With WC, we obtain for Pb$_3$SnSe$_2$Te$_2$ (space group Cm) a theoretical band gap of 0.45 eV.
Calculations on Heusler FeCo$_2$Ga with DFT-HSE06 yield a theoretical band gap of 0.00 eV. Experimentally, FeCo2Ga (Fm-3m) has a band gap of 0 eV (metallic, no gap).
Calculations on MgCdHg2Se4 (space group Pmm2) with DFT-r2SCAN yield a theoretical band gap of 0.47 eV.
With DFT-HSE06, we obtain for HfFeZn2Ag2 (space group P-4m2) (2 + 2 superlattice) a theoretical band gap of 0.00 eV.
Calculations on Ba$_2$Sr$_2$Hg$_3$Ga (space group Pmm2) (superlattice with a 1 + 1 repeat) with DFT-HSE06 yield a theoretical band gap of 0.00 eV.
With HISS, we obtain for NaTiS$_2$ (space group P-3m1) a theoretical band gap of 0.00 eV.
With DFT-PBEsol, we obtain for SrTiO$_3$ (space group Amm2) a theoretical band gap of 1.87 eV. Experiment gives SrTiO3 (Pm-3m) a band gap of 3.2 eV (powder, photoelectrochemical photocurrent spectrum).
Calculations on NiPtO$_4$ (space group P-3m1) (superlattice with a 3 + 3 repeat) with HISS+SOC yield a theoretical band gap of 1.78 eV.
Calculations on a two-dimensional structure of GaSe (bilayer, one layer rotated by 180°, Se over deeper-lying Se) with PBEsol+D3(BJ) yield a theoretical band gap of 1.37 eV.
With TASK, we obtain for a two-dimensional structure of LaFI$_2$ a theoretical band gap of 3.83 eV.
Calculations on orthorhombic CrB with LAK yield a theoretical band gap of 0.00 eV. Measurements on it find a band gap of 0 eV (orthorhombic, Bf type, metallic, no gap).
With DFT-HSE06, we obtain for ZrPt2Ga (space group P63/mmc) a theoretical band gap of 0.00 eV.
With DFT-HSE06, we obtain for ordered Mg$_{0.5}$Zn$_{0.5}$O (space group P3m1) (superlattice with a 3 + 3 repeat) a theoretical band gap of 3.17 eV. As measured, Mg0.5Zn0.5O (alloy, P63mc) has a band gap of 4.5 eV (film).
Calculations on a two-dimensional structure of Pb$_2$Bi$_2$S$_5$ (bilayer, 180° twist, S on top of S) with sX-LDA yield a theoretical band gap of 1.09 eV.
With DFT-HSE06, we obtain for K4Sn2Ge2As2SbP (space group Pm) (2 + 2 superlattice) a theoretical band gap of 0.63 eV.
With DFT-HSE06, we obtain for Nb$_3$Ti$_2$Mo$_2$ (space group R-3m) a theoretical band gap of 0.00 eV.
With AK13, we obtain for Mg$_2$SnSiN$_4$ (space group Cm) (superlattice with a 1 + 1 repeat) a theoretical band gap of 2.22 eV.
With HSEsol, we obtain for a two-dimensional structure of TaSe$_2$ (bilayer, 180° twist, Se on top of Se) a theoretical band gap of 0.00 eV.
With rSCAN, we obtain for purple plague (AuAl$_2$) a theoretical band gap of 0.00 eV. In the lab, it shows a band gap of 0 eV (a metal, no gap).
With r2SCANh, we obtain for ScGaNb$_2$O$_8$ (space group P2) (superlattice with a 1 + 1 repeat) a theoretical band gap of 4.46 eV.
Calculations on KGdSe2 (space group R-3m) with DFT-HSE06 (remark: doubtful: the k-points may have missed a band edge, or a crossing of bands) yield a theoretical band gap of 2.56 eV.
With LDA (VWN), we obtain for Y6Ga2CN (space group P4/mmm) (1 + 1 superlattice) a theoretical band gap of 0.00 eV.
Calculations on SrAt$_2$ (space group P-3m1) with HSE06+D3 yield a theoretical band gap of 3.80 eV.
With MS2, we obtain for B$_4$SbAsP$_2$ (space group Pm) (superlattice with a 2 + 2 repeat) a theoretical band gap of 0.65 eV.